U3Si2 (P4/mbm): theory against experiment

### Band gap
| source | value | notes |
|---|---|---|
| DFT (r2SCAN) | 0.00 eV | calculated |
| lab | 0 eV | β, D5a, metallic, no gap |

### Formation energy
| source | value | notes |
|---|---|---|
| DFT (r2SCAN) | -0.27 eV/atom | calculated |
| the learned potential PET-OMATPES, at its own relaxed structure and not DFT's | -0.239 eV/atom | calculated |
| lab | -170.7 kJ/mol, or -0.3538 eV/atom | formation enthalpy, tetragonal, 298 K |
| lab | -170.3 kJ/mol, or -0.353 eV/atom | formation enthalpy, tetragonal |
| lab | -40.8 kcal/mol, or -0.354 eV/atom | formation enthalpy, 298 K |
| lab | -166 kJ/mol, or -0.3441 eV/atom | formation enthalpy, high-temperature drop calorimetry |

### Density
| source | value | notes |
|---|---|---|
| DFT (r2SCAN) | 11.69 g/cm³ | calculated |
| lab | 12.2 g/cm³ | ε, tetragonal |
| lab | 12.1 g/cm³ | D5a type |
| lab | 12.204 g/cm³ | X-ray |